Simulation summary

DFT (PBEsol) run on BaPbTi2O6 (Pmm2), -1.5% equibiaxial strain in (001) finished: a-axis length = 3.874 Å, unit cell dimension b = 7.733 Å, cell length c = 4.241 Å, ρ = 7.009 g/cm³, mean nearest-neighbor separation = 2.024 Å, distance from barium to the closest atom in its first coordination shell = 2.745 Å
DFT (PBE) run on orthorhombic nickel germanide (Pnma), under biaxial strain of +2% in the (001) plane, other dimensions fixed finished: electronic DOS in a window of about ±0.2 eV centered on the Fermi energy = 0.316 states/eV per atom, half-trace of the in-plane stress tensor (compression negative) = 5.820 GPa
DFT (PBEsol) run on YGa2 (P6/mmm) finished: volume = 20 Å^3/atom [measured: volume = 21.10 Å³/atom (diffraction)]
DFT (PBE) run on AuCu2AsSe3S (Cm) finished: electronic DOS in a window of about ±0.2 eV centered on the Fermi energy = 0.541 states/eV per atom
DFT (PBE) run on TaVWC2 (R3m) finished: electronic DOS in a window of about ±0.2 eV centered on the Fermi energy = 0.603 states/eV per atom
DFT (PBE) run on lithium hexafluoroferrate(III) (R-3) finished: ΔH_f = -2.6 eV/atom
PET-OMat-S (machine-learned potential) run on Mo3Mn3IrAu (Pm) (remark: without LO-TO splitting) finished: maximum zone-center phonon frequency (no LO-TO splitting) = 257 cm-1
mBJ run on lithium gallium oxide (P4_12_12) finished: CBM effective mass = 0.52 m_e
revPBE+D3(BJ) run on Ga2SeS (P-6m2), -1% uniaxial strain along [1-100] finished: CBM effective mass = 0.18 m_e
DFT (PBEsol) run on ordered MgSe0.25Te0.75 (Cm) finished: volume = 32 Å^3/atom
PBE+D3(BJ) run on ordered AlSe0.5S0.5 (P-6m2) finished: calculated lowest direct band-gap energy E_dir = 2.349 eV
DFT (PBEsol) run on TiWN2 (P-6m2), P-6m2 ordering, 8% unlike pairs finished: volume = 10 Å^3/atom
rSCAN run on TiPt2Se4Te2 (C2/m) (remark: doubtful: it includes the strain energy of another functional's geometry) finished: ΔH_f = -0.6 eV/atom
PET-OMAD-S (machine-learned potential) run on NaLiAsPN4 (I-4) finished: incompressibility = 108 GPa
DFT (PBEsol) run on Ir3In (Pm-3m) finished: lowest zone-center optical phonon frequency (negative if imaginary) = 100.3 cm-1
DFT (PBEsol) run on ordered Fe2Sb0.5As0.5 (P4mm), -3.6% equibiaxial strain in (110) finished: a-axis length = 3.768 Å, cell length c = 5.647 Å, ρ = 8.734 g/cm³, mean nearest-neighbor separation = 2.411 Å, distance from iron to the closest atom in its first coordination shell = 2.382 Å, maximum first-shell bond length around iron = 2.780 Å